Calculated properties

Calculations on tetragonal InPS4 (space group I-4, #82) ((001)-plane biaxial strain: -2%) with DFT (PBE) (remark: without LO-TO splitting) yield a highest Γ-point phonon frequency of 526 cm-1. Calculations on alpha-BeCl2 (space group Ibam, #72) ((100)-plane biaxial strain: -1%) with r²SCAN+D3(BJ) (remark: without LO-TO splitting) yield a highest Γ-point phonon frequency of 703 cm-1. Experiment gives Cs2TeCl6 (Fm-3m) a highest zone-centre phonon of 289 cm⁻¹ (single crystal, Raman). With DFT (PBEsol), we obtain for vacancy-ordered double perovskite Cs2TeCl6 (space group Fm-3m, #225) (remark: without LO-TO splitting) a highest Γ-point phonon frequency of 279 cm-1. Calculations on trigonal Mo4SeTe7 (space group P3m1, #156) with DFT-LDA (remark: without LO-TO splitting) yield a highest Γ-point phonon frequency of 315 cm-1. With DFT (PBE), we obtain for tetragonal Co2NiSi6 (space group I4/mmm, #139) ((001)-plane biaxial strain: +2.4%) (remark: without LO-TO splitting) a highest Γ-point phonon frequency of 412 cm-1. Experiment gives Ga2S3 (Cc) a highest zone-centre phonon of 411 cm⁻¹ (powder, infrared spectroscopy). Calculations on Ga2S3 (space group R-3c) with DFT (PBE) (remark: doubtful; without LO-TO splitting) yield a highest Γ-point phonon frequency of 353 cm-1. Calculations on trigonal Al2NP (space group P3m1, #156) ((0001)-plane biaxial strain: +0.5%) with DFT-LDA (remark: without LO-TO splitting) yield a highest Γ-point phonon frequency of 650 cm-1. With PET-OMat-S (machine-learned potential), we obtain for TiMoN2 (space group P-6m2) (remark: without LO-TO splitting) a highest Γ-point phonon frequency of 628 cm-1. Calculations on trigonal CV2 (space group P-3m1, #164) ((0001)-plane biaxial strain: +0.75%) with DFT (PBEsol) (remark: without LO-TO splitting) yield a highest Γ-point phonon frequency of 694 cm-1. With PET-MAD-S 1.6 (machine-learned potential), we obtain for Au4NF (space group P-43m) (at 5 GPa) (remark: without LO-TO splitting) a highest Γ-point phonon frequency of 703 cm-1. As measured, unstrained TiO2 (rutile, P42/mnm) has a highest zone-centre phonon of 826 cm⁻¹ (Raman). Calculations on rutile TiO2 (space group P42/mnm) (+0.5% biaxial strain in the (001) plane) with AM05 (remark: without LO-TO splitting) yield a highest Γ-point phonon frequency of 780 cm-1. Experiment gives InN (F-43m) a highest zone-centre phonon of 457 cm⁻¹ (film, Raman scattering). With DFT (PBE), we obtain for B1 InN (remark: without LO-TO splitting) a highest Γ-point phonon frequency of 242 cm-1. With PET-OMAD-S (machine-learned potential), we obtain for ZrNbSi2 (space group Pmmm) (remark: without LO-TO splitting) a highest Γ-point phonon frequency of 398 cm-1. With PET-MAD-S 1.6 (machine-learned potential), we obtain for cubic Ca3GeO (space group Pm-3m, #221) (at the lattice parameters of Ca3PbO) (remark: without LO-TO splitting) a highest Γ-point phonon frequency of 285 cm-1. With DFT (r2SCAN), we obtain for an ultrathin sheet of Sn2CO2 (+6% in-plane biaxial strain) (remark: without LO-TO splitting) a highest Γ-point phonon frequency of 649 cm-1. Calculations on rhombohedral HgZnSSe (space group R3m, #160) (at p = 2 GPa) with DFT (PBE) (remark: without LO-TO splitting) yield a highest Γ-point phonon frequency of 268 cm-1.